Calculated properties

alpha-AlF3 (R-3c)
functional: r²SCAN
bulk modulus B: 47 GPa
measured: bulk modulus = 53.06 GPa (powder, 295 K, diamond-anvil X-ray diffraction)